Calculated properties

Formula	Space group	Case	Method	Remark	Result	measured
CuSnO2	P4mm	sheet, 2 layers	PBE+D3(BJ)	doubtful	work function 4.91 eV	-
orthorhombic GeSi2O6	C222, no. 21	-	MACE-MPA-0 (machine-learned potential)	-	volume 14.8 Å³ per atom	-
trigonal CoZnOS	P3m1, no. 156	-	DFT (PBEsol)	-	volume 14.5 Å³ per atom	-
alpha-germanium selenide	-	2D slab, 1 ML	HSE06@PBE	-	calculated band gap 1.61 eV	GeSe (Pnma): band gap 1.26 eV (nanostructure, 4 layers, diffuse reflectance)